Calculated properties

Task: estimate the hybrid DFT (HSE06) result for SrAg2Te2 (space group C2/c).
Answer: bulk modulus 32 GPa

Task: estimate the PET-OMAD-S (machine-learned potential) result for SrMg5Ga2 (space group Immm).
Answer: bulk modulus 37 GPa

Q: What does rVV10 give for Sn4H6Cl10Ge4 (space group P-1)?
A: The bulk modulus is 12 GPa.

Q: What does PET-OMat-S (machine-learned potential) give for Ru3Al5 (space group C2/m)?
A: The bulk modulus is 167 GPa.

Task: estimate the MACE-MPA-0 (machine-learned potential) result for Hf2Si3C5 (space group I-4m2).
Answer: bulk modulus 178 GPa

Q: What does MACE-MPA-0 (machine-learned potential) give for BaNa2SiS3Se (space group P1)?
A: The bulk modulus is 27 GPa.

Q: What does DFT (r2SCAN) give for MgCoPt2B (space group P4/mmm) (on the lattice of MgCoNi2B) (remark: doubtful: the run may have ended in a false, metastable or unconverged electronic or spin state)?
A: The bulk modulus is 358 GPa.

Q: What does MACE-MPA-0 (machine-learned potential) give for MnHfF6 (space group R-3) (remark: doubtful)?
A: The bulk modulus is 86 GPa.

Task: estimate the DFT (r2SCAN) result for Mg2LaTaO6 (space group R3).
Answer: bulk modulus 132 GPa

Q: What does EAM (force field) give for Al5PtPd2 (space group I4/mmm) (on the lattice of Al5PtNi2)?
A: The bulk modulus is 174 GPa.

Q: What does GFN1-xTB (tight binding) give for Al5P2As2Sb (space group C2)?
A: The bulk modulus is 70 GPa.

Task: estimate the MACE-MPA-0 (machine-learned potential) result for CoIr2Ge4 (space group C2/m).
Answer: bulk modulus 132 GPa

Task: estimate the DFT (r2SCAN) result for KYbS2 (space group P63/mmc).
Answer: bulk modulus 50 GPa

Q: What does MACE-MPA-0 (machine-learned potential) give for B4PAsSb2 (space group Amm2)?
A: The bulk modulus is 134 GPa.

Task: estimate the SevenNet-0 (machine-learned potential) result for Mn3Cu2IrSi6 (space group C2/m).
Answer: bulk modulus 180 GPa

Q: What does vdW-DF-cx give for BaPbI (space group R-3m)?
A: The bulk modulus is 18 GPa.

Q: What does PET-OMat-S (machine-learned potential) give for CaPdSn4 (space group Cmcm)?
A: The bulk modulus is 53 GPa.

Task: estimate the DFT (r2SCAN) result for BaWO4 (space group I41/amd).
Answer: bulk modulus 58 GPa
Experimentally, BaWO4 (scheelite, I41/a) has a bulk modulus of 57 GPa (powder x-ray diffraction under pressure).

Q: What does hybrid DFT (HSE06) give for TaMo (space group C2/m)?
A: The bulk modulus is 243 GPa.

Task: estimate the DFT (r2SCAN) result for NbPt (space group Pnma).
Answer: bulk modulus 235 GPa

Task: estimate the DFT (r2SCAN) result for Ti5Rh3 (space group Im-3m).
Answer: bulk modulus 181 GPa

Q: What does PET-OMat-S (machine-learned potential) give for VCu5 (space group Cmmm)?
A: The bulk modulus is 134 GPa.

Q: What does DFT-PBEsol give for Pt2AgIn4 (space group R-3m) (on the lattice of Ni2AgIn4)?
A: The bulk modulus is 156 GPa.

Q: What does MACE-MPA-0 (machine-learned potential) give for In2CrO6 (space group I-42m)?
A: The bulk modulus is 130 GPa.

Q: What does DFT-PBEsol give for ZrPdAg (space group I4mm)?
A: The bulk modulus is 150 GPa.

Q: What does PET-OMat-S (machine-learned potential) give for Mn2FeNi9 (space group P-3m1)?
A: The bulk modulus is 182 GPa.

Task: estimate the DFT-PBEsol result for Sc2Au (space group I4/mmm).
Answer: bulk modulus 78 GPa

Task: estimate the DFT-PBEsol result for Pd2AlPb3 (space group Fmm2) (on the lattice of Pd2InPb3).
Answer: bulk modulus 66 GPa

Task: estimate the PET-OMat-S (machine-learned potential) result for FeAu3F7 (space group Cmmm) (remark: doubtful: it relaxed to a cell whose proportions differ from the given one's by over 8%).
Answer: bulk modulus 15 GPa

Task: estimate the PET-MAD-S 1.6 (machine-learned potential) result for Be2Zn5S4Se3 (space group R3m).
Answer: bulk modulus 73 GPa

Task: estimate the PET-OMAD-S (machine-learned potential) result for V6RhGa (space group Pm-3).
Answer: bulk modulus 188 GPa

Task: estimate the DFT-PBEsol result for YI3O9 (space group P21/c).
Answer: bulk modulus 31 GPa